DFT results

Formula & Symmetry & System & Method & Remark & Result & measured \\
\hline
TiNbN$_2$(001) slab & #141 & thickness t = 8.6 Å & DFT (LDA) & - & density of states within about 0.2 eV of the Fermi level 0.478 states/eV per atom & - \\
ordered Sn$_{0.125}$Si$_{0.375}$Ge$_{0.5}$ & #156 & - & DFT (LDA) & - & lattice constant a 3.967 Å; lattice constant c 13.14 Å & - \\
LuTaO4 & P2/c & Hf substituting for Ta, 1 in 4 & DFT-PBE & doubtful & net spin moment of the cell 0.985 μB & - \\
TiNbB2 & Amm2 & Mg substituting for Ti, 1 in 7 & DFT-PBEsol & doubtful: it relaxed to a cell whose proportions differ from the given one's by over 8% & substitution energy 2.74 eV & - \\
epsilon-GaTe & P-6m2 & - & HSE06@PBE & - & calculated smallest direct gap 1.286 eV & GaTe (P63/mmc): smallest direct gap = 1.45 eV (film, optical transmission) \\
TiRhCoAl(110) slab & #99 & thickness t = 6.4 Å & revPBE & - & density of states within about 0.2 eV of the Fermi level 0.484 states/eV per atom & - \\
InSbTe$_3$ & #160 & - & PBE+D3(BJ) & - & volume 30.5 Å³/atom & - \\
Sc₂SeTeS & - & two-dimensional structure & LAK & doubtful: it includes the strain energy of another functional's geometry & formation energy -1.62 eV/atom & - \\
ZnSe & #181 & - & r2SCAN0 & - & calculated widest gap near the Fermi level 2.632 eV; calculated gap between filled and empty levels 2.632 eV & ZnSe (F-43m): band gap = 2.7 eV (bulk) \\
hexagonal CdSe & - & neutral O interstitial, Se-rich case, periodic cell with 36 atoms & DFT (r2SCAN) & doubtful: it includes the strain energy of another functional's geometry & formation energy 0.26 eV & - \\
MnFeGe$_4$(100) slab & #97 & thickness t = 8.9 Å & DFT-PBE & - & work function 4.50 eV & - \\
Hf$_4$N$_3$ & #139 & - & DFT-PBEsol & - & volume 13.0 Å³/atom & - \\
theta-Al$_2$O$_3$ & - & Al-site Zr (4-fold site), on 1 of 12 sublattice sites & HSE06@PBE & - & calculated widest gap near the Fermi level 4.607 eV; calculated gap between filled and empty levels 1.662 eV; net spin moment of the cell 1 μB; largest spin moment on one atom 0.504 μB & undoped Al2O3 (θ, C2/m): band gap = 7.4 eV \\
RbBS$_3$ & #14 & - & HSE06@PBE & - & calculated band gap 3.49 eV & - \\
ordered W$_{0.5}$Mo$_{0.5}$Se$_2$ & #51 & two-dimensional (2D) nanosheet, 2L & PBE0@PBE & - & calculated smallest direct gap 2.502 eV & bulk W0.5Mo0.5Se2 (alloy, P63/mmc): smallest direct gap = 1.56 eV (optical absorption at room temperature) \\
YSc2In2N5 & R3m & neutral N vacancy (site 5 of 5), 30-atom cell, from the pure elements & MACE-MPA-0 (machine-learned potential) & - & formation energy 2.05 eV & - \\